Calculated properties

Formula & Space group & System & experiment & Theory & Remark & Result \\
\hline
SrLaScO4 & I4mm & - & - & PBE & - & enthalpy of formation -3.38 eV per atom \\
HfAu₂ & I4/mmm & - & - & PBE & without LO-TO splitting & ω_max(Γ) 142 cm^-1 \\
ferroelectric LiTaO₃ & - & - & formation enthalpy -1419.2 kJ/mol, or -2.9418 eV/atom (hexagonal, 298 K) & SevenNet-0 (machine-learned potential) & - & enthalpy of formation -2.75 eV per atom \\
CrVMoO₇ & P1̄ & - & - & r2SCAN & - & highest spin magnetic moment among all atomic sites 2.800 μ_B \\
Al₂BP₃ & C222₁ & ordered, space group C2221 & - & HSE06 & - & computed electronic band gap 1.69 eV \\
Ba2PbSn3O9 & P4/mmm & at 10 GPa & - & r2SCAN & - & electron effective mass 0.27 mₑ \\
InS & - & 2D sheet, in-plane uniaxial ε = +0.75%, ⊥ shortest lattice translation & - & PBEsol & doubtful & hole effective mass (harmonic mean over directions) 3.464 mₑ \\
InSb & Pmmn & - & InSb (F-43m): volume 33.85 Å³/atom (diffraction) & PBE & - & volume per atom 28.3 Å^3/atom \\
rutile MgF2 & P42/mnm & +2% biaxial strain in the (001) plane, other dimensions held & unstrained MgF2 (P42/mnm): band gap 12.4 eV (reflectance) & GW (G0W0 from PBE) & - & computed electronic band gap 10.88 eV \\
LiRuN & P6₃mc & ε_biax = +0.8% in the (0001) plane & - & TPSS & - & volume per atom 12.8 Å^3/atom \\
WPt2 & Immm & - & - & PBEsol & - & volume per atom 15.0 Å^3/atom \\
TaNbO₅ & Pm & ε_biax = +3% in the (001) plane & - & PBEsol & - & longest Ta bond length in the first coordination shell 2.124 Å; strain along the (001) plane normal -1.780 % \\
AsTaTe4 & Cmmm & at 1 GPa & - & PBE & - & longest As bond length in the first coordination shell 2.912 Å; relative volume variation -2.003 % \\
Si₃Ge₂Sn & Imm2 & ε_biax = +2.4% in the (001) plane & - & PBEsol & doubtful: the gap is so narrow that the bands may be crossed or inverted & computed electronic band gap 0.02 eV \\
Ge₃Cd₃STe₅ & Pmmm & - & - & PBE & - & volume per atom 26.6 Å^3/atom \\
ordered CdS₀.₅Se₀.₅ & R3̄m & - & - & PBE+D3(BJ) & doubtful & density of states within about 0.2 eV of the Fermi energy 0.105 states/eV per atom \\